DFT results

Formula; Symmetry; Case; measured; Method; Remark; Result
Ag1 Bi1 I4; Imma; -; -; PET-MAD-S 1.6+D3(BJ) (machine-learned potential); -; ΔE_f -0.67 eV per atom
Br1 P1 Ti2 (11-20); P-6m2; thickness t = 6.7 Å; -; PBE; -; "mean NN distance 2.468 Å; film thickness measured between the outermost atomic centers 5.902 Å; shortest interatomic distance 2.381 Å"
Bi2 Sb2 Se3 Te3; Cm; -; -; PBE+D3(BJ); doubtful: the gap is so narrow that the bands may be inverted; electron band mass 0.13 m_0
GaAlNP; P3m1; (11-20) surface, 7.0 Å film; -; HSE06; -; IP 5.85 eV
Cr1 Hf1 N3 Ti1; Imm2; -; -; HSE03; -; maximum site-projected spin moment 3.041 μB
Ge1 N8 Si5; Pm; neutral silicon self-interstitial, supercell size: 28 atoms; -; HSE06@PBE; -; "theoretical largest energy gap near the Fermi level 2.005 eV; theoretical energy gap between occupied and unoccupied states 1.919 eV"
S3 Se1 W2; Pm; 2D sheet, 2 layers thick; -; PBE; doubtful; EA 3.52 eV
Ga3PAsSb; P3m1; -; -; PET-OMat-S (machine-learned potential); -; volume 24.8 Å^3/atom
NbWTe4; Cm; sheet, 1 layer; -; PBE+D3(BJ); -; ΔE_f -0.11 eV per atom
Li2BiNbO6; R-3; (11-20) surface, 7.9 Å film; -; PBE; -; IP 7.03 eV
Pt1 Se4 Ti1; P-3m1; -; -; PBE+D3(BJ); -; "unit-cell parameter a 3.646 Å; unit-cell edge length c 21.56 Å"
Hf1 S8 Ta1 Zr2; P2; 2D sheet, 1-layer slab; -; optB88-vdW; -; WF 5.60 eV
S1 Te1 W1; P6_3mc; 2D sheet, 1-layer slab; -; optB88-vdW; doubtful; IP 4.45 eV
Ge1 Hf1 O4 (100); Cmmm; thickness t = 12.9 Å; -; r2SCAN; -; IP 8.24 eV
delta-WN; -; -; -; SCAN; -; mean density of states in a window of roughly ±0.4 eV centred on E_F 0.486 states/eV per atom
RuPdGe2; P21; (100) surface, 14.5 Å film; -; PBE; -; mean density of states in a window of roughly ±0.2 eV centred on E_F 0.303 states/eV per atom
Ni3 O12 Ti1 Y4; P-1; -; -; PBE; -; mean separation ⟨d⟩ between nickel and its 6 closest neighbors 2.012 Å
Ge3 Ir1 La1; I4mm; -; -; r2SCAN; -; mean density of states in a window of roughly ±0.4 eV centred on E_F 0.299 states/eV per atom
BP; P63/mmc; -; BP (zinc blende, F-43m): band gap = 2.0 eV; LDA (VWN); -; theoretical energy band gap 0.00 eV
wurtzite AlN; P63mc; (10-10) surface, 16.3 Å film; -; PBE; -; surface energy per unit area 2.12 J/m^2
Ge1 Si1 W1; -; (110)-oriented film, ~12 Å thick, outermost Ge replaced by Pt; -; rSCAN; -; WF 5.05 eV
HfZr2Ti3N6; C2/m; (100) surface, 9.3 Å film; -; PBEsol; -; WF 2.76 eV
pyrite-type SiAs2; Pa-3; -; -; r2SCAN; -; mean density of states in a window of roughly ±0.4 eV centred on E_F 0.173 states/eV per atom
Ga2PSb; C2; -; -; PET-OMAD-S (machine-learned potential); -; volume 24.0 Å^3/atom
NiRhCuAl; Pmm2; (110) surface, 4.3 Å film; -; r2SCAN; -; mean density of states in a window of roughly ±0.2 eV centred on E_F 0.925 states/eV per atom
Al1 Ga1 In1 Lu1 O6; Cm; -; -; PBE; doubtful: the cell and its end members may not have kept one structure; mixing energy relative to In2GaAlO6 and Lu2GaAlO6 in the Cm structure -5.029 meV atom⁻¹
Mo1 Ni1 (101); P4/mmm; thickness t = 12.8 Å; -; PBEsol; -; mean density of states in a window of roughly ±0.2 eV centred on E_F 1.008 states/eV per atom
S1 Se1 W1; R3m; 2D sheet, 3 layers thick; -; PBE+D3(BJ); doubtful; EA 3.28 eV
Mo1 Re1 S2 Se2; Cm; 2D sheet, 1-layer slab; -; optB88-vdW; doubtful; WF 4.84 eV
Al1 As1 In1 Sb1; R3m; phosphorus-for-arsenic substitution, 1 out of 7; -; PET-OMat-S (machine-learned potential); -; substitutional energy 0.06 eV
Cu3 S2 Se2 Ta1; Cmm2; -; -; PBE; -; ΔE_f -0.58 eV per atom
AgInTe2; R3m; -; AgInTe2 (I-42d): volume = 33.02 Å³/atom (diffraction); PBEsol; -; volume 26.4 Å^3/atom